DFT results

[r2SCAN] Ru4NiPdAl4 [Amm2]: cell volume per atom = 13.3 A^3/atom
[r²SCAN+D3(BJ)] MgCd2S2Se [I-4m2], on the lattice of MgZn2S2Se: harmonic average of the effective mass of holes over crystal directions = 0.436 m_e
[HSE06] Ta₃Ni₂ [I4/mmm]: cell volume per atom = 15.1 A^3/atom
[r2SCAN] Ca₃Cd₂Sb₄ [C2/m] (remark: without LO-TO splitting): highest-frequency Γ mode without LO–TO splitting = 182 1/cm
[HISS] ordered Ba₀.₂₅Sr₀.₇₅O [Pm3̄m]: computed Eg^dir = 4.566 eV
[PBEsol] BaZnInGa₂ [Imm2]: cell volume per atom = 23.0 A^3/atom
[HSE06] BaMg₆In₂ [P4/mmm] (remark: without LO-TO splitting): highest-frequency Γ mode without LO–TO splitting = 242 1/cm
[PBEsol] Ga2Al3N5 [R3m]: cell volume per atom = 10.8 A^3/atom
[r2SCAN] bismuth orthoniobate (BiNbO₄) [Cmc2₁], +2.25% [010] uniaxial strain (remark: without LO-TO splitting): highest-frequency Γ mode without LO–TO splitting = 881 1/cm [experiment: unstrained BiNbO4 (Pnna): highest zone-centre phonon 894 cm⁻¹ (powder, Raman scattering at room temperature)]
[PET-OMAD-S (machine-learned potential)] ordered In₀.₂₅Al₀.₇₅Bi [Cm] (remark: without LO-TO splitting): highest-frequency Γ mode without LO–TO splitting = 282 1/cm
[HSE06] V₅Ir [Cmmm]: heat of formation = -0.46 eV atom⁻¹
[PBEsol] ordered Cd₀.₂₅Hg₀.₅Zn₀.₂₅Te [Amm2]: VRH shear modulus G = 15.49 GPa, VRH Young's modulus = 41.51 GPa, Poisson's ratio (Voigt–Reuss–Hill average) = 0.340, polycrystalline longitudinal sound velocity = 3.036 km/s, polycrystalline transverse sound velocity = 1.497 km/s, elastic-constant Debye temperature TD = 156.5 K
[PBEsol] ordered MgS₀.₂₅Se₀.₂₅Te₀.₅ [Amm2]: VRH shear modulus G = 13.57 GPa, VRH Young's modulus = 36.83 GPa, Poisson's ratio (Voigt–Reuss–Hill average) = 0.357, polycrystalline longitudinal sound velocity = 4.255 km/s, polycrystalline transverse sound velocity = 2.006 km/s
[DSH] InSe [C2/m], +1.5% biaxial strain in the (100) plane, other dimensions held: computed bandgap energy = 2.03 eV [experiment: unstrained InSe (phase not stated): band gap 1.3 eV (300 K)]
[MACE-MPA-0 (machine-learned potential)] tetragonal PbTiO3 [P4mm], +3% biaxial strain in the (110) plane (remark: doubtful: it relaxed to a cell whose proportions differ from the given one's by over 8%): strain energy = 13.01 meV per atom, ⟨σ∥⟩ (tension positive) = 4.622 GPa
[rVV10] ordered InTe₀.₂₅Se₀.₅S₀.₂₅ [Cm] (remark: without LO-TO splitting): highest-frequency Γ mode without LO–TO splitting = 246 1/cm
[PET-OMAD-S (machine-learned potential)] Mg₆SnO₈ [Fm3̄m]: compression modulus = 130 GPa
[PET-MAD-S 1.6 (machine-learned potential)] BaSnTe₂ [R3̄m]: cell volume per atom = 38.1 A^3/atom
[PET-MAD-S 1.6 (machine-learned potential)] rock-salt stannous telluride [Fm3̄m]: cell volume per atom = 32.6 A^3/atom [experiment: volume 31.11 Å³/atom (diffraction)]
[r2SCAN] Ag₃TaSSe₃ [R3m], ε_biax = -1.5% in the (0001) plane: ε(0) = 5.3
[PBEsol] In2TiF6 [C2/m], +4.5% shear strain between [001] and [010] (remark: without LO-TO splitting): highest-frequency Γ mode without LO–TO splitting = 574 1/cm
[r2SCAN] Mg3Y6Al2In [Immm]: calculated density = 4.205 g/cm3, ⟨dNN⟩ = 3.186 angstrom, length of lattice vector a = 5.241 angstrom, length of lattice vector b = 7.428 angstrom, lattice constant c = 15.73 angstrom, average bond length from Al to its 8 closest atoms = 3.190 angstrom
[r2SCAN] GaAl₂P₂As [P3m1]: cell volume per atom = 21.2 A^3/atom
[PBEsol] Zn3S2Se [I-4m2], -0.5% biaxial strain in the (100) plane: computed bandgap energy = 1.71 eV